Simulation summary

When Ti2NbMoN4 [P-3m1] is calculated with DFT (PBEsol), the DOS within ~0.4 eV of EF is 0.570 states/eV per atom.
When manganese aluminum boride MAB phase is calculated with DFT-LDA, the DOS within ~0.4 eV of EF is 0.683 states/eV per atom, the degree of spin polarisation around EF is 4.36 % and the highest spin moment of any atom is 0.117 μB. In experiments on Mn2AlB2 (Cmmm), the ordered moment is 0.71 μB (for Mn, 1.6 K, neutron powder diffraction).